DFT results

crystal; space group; case; method; remark; result; experiment
trigonal NiCo2Ge2; P3m1; neutral point defect V_Co (next to 3 Co, 6 Ge and 2 Ni), 30-atom supercell, referenced to the pure elements; PET-OMat-S (machine-learned potential); -; E_f 0.62 eV; -
WSSe; R3m; sheet, 1 layer; PBEsol+D3(BJ)-ATM; doubtful; CBM depth below vacuum 3.28 eV; -
SrCu2Sb2; Cmme; Ag substituting for Cu (5-fold site), 1 in 12; vdW-DF-C09; -; D(E) averaged from about 0.4 eV below to about 0.4 eV above EF 0.275 states/eV per atom; -
HfTaNbC3; P3m1; -; GGA-PBEsol; -; softest optical mode frequency at q = 0 (negative if unstable) 113.4 cm-1; -
B2 FeRh(110); -; 10.6 Å thin film; optB88-vdW; -; electron work function 4.76 eV; -
trigonal PdNiAl3; P3m1; neutral point defect Al_i, 30-atom supercell, referenced to the pure elements; revPBE; doubtful: it includes the strain energy of another functional's geometry; E_f 0.75 eV; -
NaGaO2; -; sheet; HSEsol; doubtful; CBM depth below vacuum 0.96 eV; -
rhombohedral CuAg3SO; R3m; -; MACE-MPA-0 (machine-learned potential); -; volume 20.9 Å³ per atom; -
monoclinic HfSeS; Cm; 2D sheet, 1L nanosheet; r2SCAN+D3(BJ); -; ionization energy 6.25 eV; -
rock-salt YN(110); Fm-3m; 5.2 Å thin film; vdW-DF-C09; -; electron work function 2.46 eV; -
hexagonal close-packed Ir(0001); -; 11.1 Å thin film; vdW-DF-C09; doubtful: it includes the strain energy of another functional's geometry; surface energy γ 3.10 J/m²; -
monoclinic Ge5Si7; Cm; neutral point defect V_Si (site 5 of 7), 36-atom host supercell; GGA-PBE; -; calculated HOMO-LUMO gap 0.000 eV; -
zinc-blende AlP; -; -; r2SCAN0; -; calculated Eg (direct) 5.278 eV; smallest direct gap 3.62 eV
hexagonal Na6SbBi(11-20); P-6m2; 5.4 Å thin film; HSE; -; ionization energy 3.11 eV; -
W2Mo3S3Se7; Cm; -; GFN1-xTB (tight binding); doubtful: it relaxed to a cell whose proportions differ from the given one's by over 8%; "calculated largest gap near EF 1.254 eV; calculated HOMO-LUMO gap 1.254 eV"; -
wolframite NiWO4; -; -; PBE+U; -; magnetization M 0.33 μB/atom; -
In4Te2SeS; Pm; -; MACE-MPA-0+D3(BJ) (machine-learned potential); without LO-TO splitting; top zone-centre optical mode 255 cm-1; -
rhombohedral TlVC2(11-20); R3m; 3.5 Å thin film; GGA-PBE; -; "avg. NN distance rNN 1.906 Å; height difference between the highest and lowest nuclei in the film 1.993 Å; separation of the closest pair of atoms 1.779 Å"; -
monoclinic ordered Mg0.5Zn0.5O(010); C2/m; 7.5 Å thin film; RPBE+D3; doubtful: it includes the strain energy of another functional's geometry; surface energy γ 2.13 J/m²; -
NiCu2; C2/m; (110) surface, 9.9 Å film; GGA-PBE; -; "avg. NN distance rNN 2.461 Å; height difference between the highest and lowest nuclei in the film 8.908 Å; separation of the closest pair of atoms 2.363 Å"; -
BeSnAs2; R3m; -; GGA-PBE; -; softest optical mode frequency at q = 0 (negative if unstable) 59.32 cm-1; -
tetragonal ordered Ba0.5Sr0.5O(110); P4/mmm; 8.2 Å thin film; GGA-PBE; -; surface energy γ 0.36 J/m²; -
orthorhombic CuS2; Pnnm; -; GGA-PBEsol; -; calculated E_gap 0.00 eV; CuS2 (Pa-3): band gap 0 eV (a metal, no gap)
tetragonal Na4MgAu; I422; -; GGA-PBEsol; -; D(E) averaged from about 0.4 eV below to about 0.4 eV above EF 0.384 states/eV per atom; -
PbCdS2; R-3m; (10-10) surface, 5.8 Å film; GGA-PBEsol; -; ionization energy 5.07 eV; -
rock-salt SrTe(110); -; 11.7 Å thin film; PW91; -; calculated Eg (direct) 1.392 eV; bulk SrTe (Fm-3m): smallest direct gap 3.6 eV (optical spectroscopy)
trigonal ordered HfTe0.5Se1.5; P3m1; -; DFT-LDA; doubtful: it includes the strain energy of another functional's geometry; mixing energy relative to HfSe2 and HfTe2 in the P-3m1 structure 3.791 meV per atom; -
Co2Ni3Si10; Immm; -; PET-OMat-S (machine-learned potential); -; ΔEf -0.42 eV atom⁻¹; -
ZnTiO3; Pna21; Al substituting for Ti, 1 in 8; r2SCAN+D3(BJ); -; "cell spin magnetic moment 1 μ_B; maximum local spin moment 0.182 μ_B"; -
orthorhombic Fe3Co2(010); Fmmm; 5.9 Å thin film; r²SCAN; doubtful: it includes the strain energy of another functional's geometry; surface energy γ 2.49 J/m²; -
Ag; Fm-3m; (111) surface, 7.2 Å film; PET-MAD-S 1.6 (machine-learned potential); -; surface energy γ 0.94 J/m²; Ag (Fm-3m): mean surface energy 1.1 J/m² (at the melting point)
Ir2AgCu2Al5; Cm; neutral Cu vacancy (10-fold site), 30-atom cell, from the pure elements; PET-OMAD-S (machine-learned potential); -; E_f 1.19 eV; -